First-principles data

At the DFT (r2SCAN) level, Si substituting for Ga in Ta5Ga2C3 (space group R-3m) (1 in 8) shows a density of states within about 0.4 eV of the Fermi level of 0.273 states/eV per atom.

According to hybrid DFT (HSE06), SrPtGa₃ (space group #107) has a theoretical band gap of 0.00 eV.

At the DFT (PBEsol) level, Al substituting for Ga (2-fold site) in CoGa5 (space group I4/mcm) (1 in 20) shows a density of states within about 0.4 eV of the Fermi level of 0.386 states/eV per atom.

At the HISS level, a (101) slab of Ta₅Rh₄Pt (space group #123) (11.2 Å film) shows a work function of 4.04 eV.

According to hybrid DFT (HSE06), a (100) slab of YMn₂GeSi (space group #107) (3.9 Å film) has a theoretical band gap of 0.00 eV.

Measurements on undoped Sc2S3 (Fddd) find a band gap of 2.53 eV (powder, diffuse reflection spectroscopy). According to hybrid DFT (HSE06), Ti(Sc) (site 1 of 2) in scandium(III) sulfide (space group #70) (1 in 16) (remark: doubtful) has a theoretical widest gap near the Fermi level of 1.382 eV.

At the revTPSS level, V(Mg)⁰ (6-fold site) in Mg₂Ge₃O₈ (space group #186) (26-atom cell, from the pure elements) (remark: doubtful: it includes the strain energy of another functional's geometry) shows a formation energy of 9.50 eV.

According to hybrid DFT (HSE06), Zn(Fe) in Co₂FeAl (space group #225) (1 in 8) has a density of states within about 0.4 eV of the Fermi level of 0.333 states/eV per atom, a spin polarisation near the Fermi level of -17.46 %, a net spin moment of the cell of 39.8 μB and a largest spin moment on one atom of 3.200 μB.

At the DFT (r2SCAN) level, a (110) slab of AgAuPdSn (space group #216) (9.2 Å film) shows a work function of 4.47 eV.

According to vdW-DF-cx, a (101̄0) slab of Au₃Bi₅Sb (space group #157) (5.9 Å film) (remark: doubtful) has a work function of 4.03 eV.

According to DFT (PBEsol), Mn(Bi) (site 2 of 2) in Ba₈Bi₅Te (space group #82) (1 in 10) has a density of states within about 0.4 eV of the Fermi level of 0.337 states/eV per atom, a spin polarisation near the Fermi level of -35.11 %, a net spin moment of the cell of 4.532 μB and a largest spin moment on one atom of 4.410 μB.

According to rSCAN, Zr(Bi) in tetragonal scheelite BVO (space group #88) (1 in 4) has a net spin moment of the cell of 1 μB and a largest spin moment on one atom of 0.863 μB.

According to r2SCAN+rVV10, Snᵢ⁰ in ordered Sn₀.₅Ge₀.₅O (space group #129) (32-atom cell, from the pure elements) has a formation energy of 4.90 eV.

According to PBEsol+DMFT, a neutral Zn vacancy in ZrTiZn4 (space group F-43m) (24-atom cell) has a largest lasting moment of a d shell in the paramagnet of 1.185 μB and a largest instantaneous moment of a d shell of 1.999 μB.

At the DFT (PBEsol) level, a (010) slab of Y₂IrNi (space group #38) (11.6 Å film) shows a surface energy of 1.53 J/m2.

According to hybrid DFT (HSE06), Pd(Cu) in NbCuAl₂ (space group #123) (1 in 8) (remark: doubtful: it includes the strain energy of another functional's geometry) has a substitution energy of -0.99 eV.

According to DFT (PBEsol), Ba2RuAlO6 (space group Fm-3m) (remark: not the ground state) has a formation energy of -2.36 eV/atom.

According to vdW-DF3-opt2, the (110) surface of NaTl2AlF6 (space group Fm-3m) (5.9 Å film) (remark: doubtful: it includes the strain energy of another functional's geometry) has a surface energy of 0.46 J/m2.

At the DFT (r2SCAN) level, K substituting for Ba in BaOsF6 (space group R-3m) (1 in 4) shows a net spin moment of the cell of 9 μB and a largest spin moment on one atom of 1.333 μB.

According to DFT (PBEsol), Ge substituting for Ti in C15 TiCo2 (space group Fd-3m) (25% Ge) has a density of states within about 0.4 eV of the Fermi level of 1.384 states/eV per atom.

According to DFT-LDA, a neutral In-on-P antisite (site 1 of 7) in In3Ga5P7As (space group Pmm2) (32-atom cell) (remark: doubtful) has a net spin moment of the cell of 0.000 μB.

At the HSE12s level, a (010) slab of Sr₂CaAu (space group #62) (15.5 Å film) shows a work function of 2.56 eV.

According to hybrid DFT (HSE06), RuPdGa₂ (space group #123) has a theoretical band gap of 0.00 eV.

At the HSEsol+SOC level, a (001) slab of Mg₈Bi (space group #139) (8.9 Å film) shows a work function of 3.78 eV.

At the DFT (PBEsol) level, La₁₂AgAl₃ (space group #123) shows a density of states within about 0.4 eV of the Fermi level of 1.213 states/eV per atom.

According to DFT (PBEsol), TaIr3Al2 (space group P4/mmm) has a density of states within about 0.4 eV of the Fermi level of 0.300 states/eV per atom.

According to MVS, Zr substituting for Sc (next to 4 Ag and 6 Ga) in Sc2AgGa2 (space group C2/m) (1 in 12) has a density of states within about 0.4 eV of the Fermi level of 0.557 states/eV per atom.

According to DFT (PBEsol), a (112̄0) slab of Pd₂AsTe (space group #187) (7.9 Å film) has a work function of 4.83 eV.

At the DFT-LDA level, HfZr₂STe₅ (space group #8) shows a theoretical band gap of 0.00 eV.

According to HISS, a (100) slab of BaTeSe (space group #44) (8.7 Å film) (remark: doubtful) has a work function of 4.94 eV.

At the hybrid DFT (HSE06) level, a (001) slab of potassium hexabromoosmate (space group #12) (11.9 Å film) shows an ionization potential of 6.01 eV.

According to EV93, a (112̄0) slab of La₂CoAlO₆ (space group #148) (10.7 Å film) has an ionization potential of 4.54 eV.